{"formula": "CaPdAg4", "sg": "F-43m", "case": "-0.5% biaxial strain in the (111) plane", "xc": "r²SCAN", "unit-cell edge length a [Å]": 7.710, "ρ [g/cc]": 8.375, "average distance from each atom to its closest neighbor [Å]": 2.871, "minimum first-shell distance around Ca [Å]": 3.187, "longest Ca bond length in the first coordination shell [Å]": 3.360, "strain perpendicular to the (111) plane [%]": 0.465}
{"formula": "Sc2Zr2Ag", "sg": "I4/mmm, #139", "xc": "HSE", "remark": "doubtful: it includes the strain energy of another functional's geometry", "ΔH_f [eV per atom]": -0.07}
{"formula": "HfCuSi2", "sg": "P4/nmm, #129", "case": "(001) biaxial strain, ε = -1.2%", "xc": "PET-OMat-S (machine-learned potential)", "strain energy [meV per atom]": 3.778, "direction-averaged in-plane stress σ_ip (positive for tension) [GPa]": -3.220}
{"formula": "ordered In0.5Ga0.5P0.25As0.75", "sg": "R3m, #160", "case": "(10-10) biaxial strain, ε = +3%", "xc": "PET-OMAD-S (machine-learned potential)", "strain energy [meV per atom]": 15.30, "direction-averaged in-plane stress σ_ip (positive for tension) [GPa]": 3.197}
{"formula": "CuIr3", "sg": "Cmmm, #65", "case": "-1.2% [100] uniaxial strain", "xc": "GGA-PBEsol", "longest Cu bond length in the first coordination shell [Å]": 2.687, "⟨ε_⊥⟩ [%]": 0.381}
{"formula": "Ca2VO4", "sg": "Fd-3m", "xc": "HSE", "highest spin moment of any atom [μB]": 0.996}
{"formula": "Al7P6As", "sg": "R3m, #160", "xc": "GGA-PBEsol", "shear sound speed (polycrystalline) [km s⁻¹]": 4.177, "Debye temperature Θ_D from the average sound velocity [K]": 503.6}
{"formula": "Sr2PtAgN", "sg": "P4/mmm, #123", "xc": "PET-OMAD-S (machine-learned potential)", "K_0 [GPa]": 63}
{"formula": "Mg2Zn3SSe4", "sg": "R3m", "xc": "PET-OMat-S (machine-learned potential)", "isotropic shear modulus μ (Hill approximation) [GPa]": 22.05, "VRH Young's modulus [GPa]": 58.07, "elastic stiffness constant C11 [GPa]": 88.97, "elastic stiffness constant C12 [GPa]": 38.09, "elastic stiffness constant C13 [GPa]": 31.54, "elastic stiffness constant C33 [GPa]": 94.74}
{"formula": "CuSc4AlTe8", "sg": "P-42m", "xc": "HSEsol", "remark": "without LO-TO splitting", "highest optical phonon frequency at Γ [cm^-1]": 316}
{"formula": "CsCuCdTe2", "sg": "Cmme, #67", "xc": "PET-OMat-S (machine-learned potential)", "isotropic shear modulus μ (Hill approximation) [GPa]": 5.73, "VRH Young's modulus [GPa]": 15.03, "ν (Hill average)": 0.312, "longitudinal sound speed in the polycrystalline material [km s⁻¹]": 2.040, "shear sound speed (polycrystalline) [km s⁻¹]": 1.066, "Debye temperature Θ_D from the average sound velocity [K]": 106.4}
{"formula": "ordered Sc4ZrZn0.5Hg0.5", "sg": "I4/mmm, #139", "xc": "r²SCAN", "lowest zone-center optical phonon frequency (negative if imaginary) [cm^-1]": 60.22}
{"formula": "ZrAu4", "sg": "I4/m", "case": "on the lattice of TiAu4", "xc": "GGA-PBEsol", "lowest zone-center optical phonon frequency (negative if imaginary) [cm^-1]": 94.13}
{"formula": "TiGaB", "sg": "P-6m2", "xc": "MS0", "remark": "doubtful: it includes the strain energy of another functional's geometry", "energy of mixing ΔE_mix (reference states: TiB2 and TiGa2, both in space group P6/mmm) [meV per atom]": 433.1}
{"formula": "3C-SiC", "xc": "GGA-PBEsol", "K_0 [GPa]": 221, "measured": "bulk modulus = 227 GPa (3C, Raman)"}
{"formula": "Li3Te2", "sg": "P-3m1, #164", "xc": "r²SCAN", "ρ_0λ along c [10⁻¹⁶ Ω m²]": 10.86}
{"formula": "ordered Cs0.5Rb0.5PbF3", "sg": "Pm, #6", "xc": "PET-MAD-S 1.6 (machine-learned potential)", "lowest zone-center optical phonon frequency (negative if imaginary) [cm^-1]": -36.13}
{"formula": "ordered CdCuSi0.5Ge0.5", "sg": "P-6m2, #187", "xc": "GGA-PBEsol", "ρ [g/cc]": 7.451, "average distance from each atom to its closest neighbor [Å]": 2.551, "unit-cell edge length a [Å]": 4.115, "Cd-site bond length averaged over the 12 nearest neighbours [Å]": 2.933}
{"formula": "In5GaSb6", "sg": "C222", "xc": "r2SCAN+D3(BJ)", "remark": "doubtful: the gap is so narrow that the bands may be crossed or inverted", "calculated lowest direct bandgap [eV]": 0.135}
{"formula": "In6P3Sb2As", "sg": "C2/m, #12", "xc": "GAM", "calculated band-gap energy [eV]": 0.00}
{"formula": "Na2YBiTe4", "sg": "P2/m, #10", "xc": "GW (G0W0@r2SCAN)", "calculated band-gap energy [eV]": 2.14}
{"formula": "delafossite AgAlO2", "sg": "R-3m, #166", "case": "(10-10) biaxial strain, ε = -0.75%", "xc": "evGW0@PBEsol", "calculated band-gap energy [eV]": 2.77, "measured": "unstrained AgAlO2 (3-layer polytype, R-3m): band gap = 3.2 eV (powder, diffuse reflectance)"}
{"formula": "Li2MgGeTe4", "sg": "I-4, #82", "case": "(001) biaxial strain, ε = -1%", "xc": "GGA-PBEsol", "volume per atom [A^3/atom]": 30.5}
{"formula": "BeZnSe2", "sg": "Pna2_1, #33", "case": "at 6 GPa", "xc": "TASK", "calculated band-gap energy [eV]": 4.16}